First-principles data

compound, system, method, theoretical energy gap [eV], lab value
orthorhombic inverse perovskite Sr3SiO, biaxially strained by +2.4% in the (001) plane, LAK, 0.8, "unstrained Sr3SiO (Pnma): band gap = 0.84 eV (powder, diffuse reflectance)"